crystal & symmetry & system & functional & remark & result & measured \\
\hline
delta′-LiAl3 & Pm-3m & - & vdW-DF-cx & - & V/N 16.2 Å³/atom & - \\
C15 V$_2$Zr & - & - & SCAN & - & enthalpy of formation 0.05 eV atom⁻¹ & - \\
Li2In2GeSe6 & Cc & - & revPBE & - & V/N 28.6 Å³/atom & volume = 25.68 Å³/atom (296 K, diffraction) \\
Cu$_2$SrO$_2$ & I4$_1$/amd & - & revPBE+D3 & - & V/N 14.4 Å³/atom & - \\
ZnEr$_2$BaO$_5$ & Pnma & - & PBE & - & lattice parameter a 12.321 Å; unit-cell parameter b 5.707 Å; unit cell dimension c 7.081 Å & a = 12.262, b = 5.681, c = 7.032 Å (diffraction, on the paper's own axes) \\
Tl3TaS4 & I-43m & - & rev-vdW-DF2 & - & V/N 28.5 Å³/atom & volume = 28.20 Å³/atom (diffraction) \\
KV$_2$O$_{13}$I$_3$ & Ima2 & structure from r2SCAN relaxation & an optimally tuned hybrid with spin-orbit coupling & - & theoretical lowest direct bandgap 3.43 eV & - \\
rutile FeF$_2$ & - & - & r2SCAN & - & single-crystal elastic constant C33 178 GPa; single-crystal elastic constant C44 36.3 GPa; single-crystal elastic constant C66 80.1 GPa & C33 = 184 GPa (1.5 K) \\
rutile ZnF2 & P42/mnm & on the r2SCAN structure & r²SCAN with independent particles and HSE06's gap, at long wavelengths & - & optical refractive index 1.50; optical birefringence 0.0240 & refractive index = 1.497 (rutile, single crystal) \\
Ti$_5$Ge$_3$ & P6$_3$/mcm & - & HSE06 & - & spin moment per Ti atom 0.00 Bohr magnetons & - \\
FeBr$_2$ & P$\bar{3}$m1 & - & B3LYP & it relaxed far from the starting structure & theoretical lowest direct bandgap 3.46 eV & - \\
KCN & Pmmn & on the r2SCAN structure & diffusion Monte Carlo & - & cohesive energy E$_{coh}$ 4.87 eV atom⁻¹ & - \\